Calculated properties

## BaThCl₆ in P4₂/m
r2SCAN+rVV10 results
volumetric mass density: 3.41 g/cm³
formation energy ΔEcp relative to the most competing phases: 83 meV/atom
E_coh: 4.73 eV atom⁻¹

## VBr₃ in P1̄
HSE06 hybrid DFT results
magnetic moment per atom: 0.50 μB per atom

## Ca₂CrNbO₆ in P2₁/c
r2SCAN+U results
volumetric mass density: 4.65 g/cm³
formation energy ΔEcp relative to the most competing phases: -36 meV/atom

## FeVSiO₅ in C2/c
r2SCAN meta-GGA results
magnetic moment per atom: 0.38 μB per atom

## GdTaN2 in P63/mmc
r2SCAN meta-GGA results
bulk modulus B: 254 GPa

## cubic Li₃Bi
HSE06 hybrid DFT results
atomic volume: 18.6 Å³/atom

## RbCuZnS2 in I-4m2
HSEsol results
formation energy from the elements: -0.92 eV atom⁻¹

## Sr₂PdO₃ in Immm
r2SCAN meta-GGA results
formation energy from the elements: -2.28 eV atom⁻¹

## rock salt YBi in Fm3̄m
DFT (PBE) results
calculated band-gap energy: 0.00 eV
experiment: band gap 0 eV (metallic, no gap)

## Na2AgF4 in Cmce
r2SCAN meta-GGA results
atomic volume: 13.3 Å³/atom

## PbSiO₃ in Pcca
HSE06 hybrid DFT results
calculated band-gap energy: 4.42 eV

## RbBi₂IF₆ in Imm2
DD-r2SCANH with spin-orbit coupling results
DD-r2SCANH minimum direct gap minus fundamental gap: 0.32 eV